YF (yttrium monofluoride) (space group P-3m1) by PBE → formation enthalpy -2.43 eV per atom
RbBa2Ta3O10 (space group I4mm) by r2SCAN → formation enthalpy -3.10 eV per atom
Cs3Hf2Cl9 (space group P63/mmc) by r2SCAN+rVV10 → formation enthalpy -2.26 eV per atom
YMnPt (space group Imma) by r2SCAN → formation enthalpy -0.83 eV per atom
NaMn2O4 (space group Pm) by r2SCAN+U → formation enthalpy -1.92 eV per atom
Ca3Mn2NiSi3 (space group P4/nmm) by r2SCAN → formation enthalpy -0.54 eV per atom
Pt2IBr7 (space group P1) by HSE06+D3 → formation enthalpy -0.11 eV per atom
VF3 (vanadium(III) fluoride) (space group P6/mmm) by r2SCAN+U → formation enthalpy -3.18 eV per atom [experiment: VF3 (R-3c): formation enthalpy = -1297 kJ/mol (298.15 K)]
Cu2WS4 (copper tungsten sulfide) (space group I-42m) by PBE → formation enthalpy -0.47 eV per atom
NaTlO (space group P4/nmm) by HSE06 → formation enthalpy -0.79 eV per atom
La5Mg4Al (space group P4/m) by r2SCAN → formation enthalpy -0.18 eV per atom
GeF2 (germanium difluoride) (space group P212121) by r2SCAN+rVV10 → formation enthalpy -2.20 eV per atom [experiment: formation enthalpy = -157.3 kcal/mol (single crystal, 298 K, fluorine bomb calorimetry)]
ZrSe3 (zirconium triselenide) (space group P21/m) by PBE → formation enthalpy -1.07 eV per atom
Ca2VO4 (space group I4/mmm) by r2SCAN+U → formation enthalpy -3.02 eV per atom
NiTeO4 (space group P21/c) by r2SCAN → formation enthalpy -1.12 eV per atom
PrNiGe (space group P63/mmc) by PBE → formation enthalpy -0.68 eV per atom
Ba2ScOsO6 (space group Cmcm) by r2SCAN → formation enthalpy -2.77 eV per atom
EuBO3 (europium borate) (space group P212121) by r2SCAN → formation enthalpy -2.95 eV per atom
EuPtGe (space group P213) by r2SCAN → formation enthalpy -1.02 eV per atom
PbFe2O4 (space group Ama2) by r2SCAN+U → formation enthalpy -1.55 eV per atom
Bi4GeTe7 (space group P-3m1) by rev-vdW-DF2 → formation enthalpy -0.20 eV per atom [experiment: formation enthalpy = -191 kJ/mol (quantitative DTA)]
NaBa2ReO6 (space group R-3) by PBE → formation enthalpy -2.32 eV per atom
YO(OH) (yttrium oxyhydroxide) (space group Pmn21) by r2SCAN+rVV10 → formation enthalpy -2.87 eV per atom
Mn2NiAuSb2 (space group P3m1) by r2SCAN → formation enthalpy -0.17 eV per atom